- BaTiO3 in Pm-3m, on the lattice of PbTiO3: PBEsol bulk modulus K 218 GPa; vs expt.: unstrained BaTiO3 (cubic perovskite, Pm-3m): bulk modulus 200 GPa
- CuMnSb in F-43m, No. 216: CHGNet 0.3.0 (machine-learned potential) (remark: not the ground state) bulk modulus K 95 GPa; vs expt.: bulk modulus 58.2 GPa (powder, synchrotron XRD in a diamond anvil cell)
- Li8GeO6 in P63cm, No. 185: r2SCAN bulk modulus K 82 GPa
- rock-salt SnSe in Fm-3m: LDA bulk modulus K 60 GPa; vs expt.: SnSe (Pnma): bulk modulus 31 GPa (isothermal)
- HgZnSe2 in P3m1: Stillinger-Weber (force field) bulk modulus K 59 GPa
- HfSi4C5 in P3m1, No. 156: GFN1-xTB (tight binding) bulk modulus K 171 GPa
- MnNiBi2 in P-3m1: SevenNet-l3i5 (machine-learned potential) bulk modulus K 76 GPa
- InTe in R3m, No. 160: optB88-vdW bulk modulus K 21 GPa; vs expt.: InTe (I4/mcm): bulk modulus 28.7 GPa (high-pressure diffraction)
- ordered Hf0.5Ti0.5N in C2/m, No. 12: PET-MAD-S 1.6 (machine-learned potential) bulk modulus K 230 GPa
- Nb3CN2 in P-3m1, No. 164: PET-MAD-S 1.6 (machine-learned potential) bulk modulus K 243 GPa
- SiC in P63/mmc, No. 194: PBEsol bulk modulus K 200 GPa; vs expt.: SiC (phase not stated): bulk modulus 234 GPa
- NbC in Fm-3m, on the lattice of HfC: PBEsol bulk modulus K 201 GPa; vs expt.: NbC (Fm-3m): bulk modulus 281 GPa (powder, synchrotron X-ray diffraction in a diamond anvil cell to 38 GPa)
- Pb2Hf2Ca in P4/nmm, No. 129: MACE-MPA-0 (machine-learned potential) bulk modulus K 60 GPa
- B2 AlNi in Pm-3m, No. 221: r2SCAN bulk modulus K 185 GPa; vs expt.: bulk modulus 166 GPa
- Ti2CoAuP2 in Pmn21: PET-OMat-S (machine-learned potential) bulk modulus K 132 GPa
- Ag3Ca3AsP2 in P3, No. 143: PBEsol bulk modulus K 75 GPa
- Co4Fe4CN in P4/mmm, No. 123: MACE-MPA-0 (machine-learned potential) bulk modulus K 207 GPa
- HfSi2C3 in Cmc21, No. 36: PET-OMAD-S (machine-learned potential) bulk modulus K 192 GPa
- TiO2 in Fd-3m, No. 227: LDA bulk modulus K 101 GPa; vs expt.: TiO2 (rutile, P42/mnm): bulk modulus 222 GPa (isothermal, K' fixed at 4, high-pressure compression)
- TaOSe in Cmmm, No. 65: PBE bulk modulus K 152 GPa
- zircon-type BTaO4: PBEsol bulk modulus K 291 GPa
- TaMoC2 in P-6m2: PET-OMat-S (machine-learned potential) bulk modulus K 241 GPa
- WZrO4F2 in Pmmm, No. 47: PET-OMAD-S (machine-learned potential) bulk modulus K 146 GPa
- ordered CuMnAs0.5P0.5 in P4mm, No. 99: SevenNet-l3i5 (machine-learned potential) (remark: not the ground state) bulk modulus K 85 GPa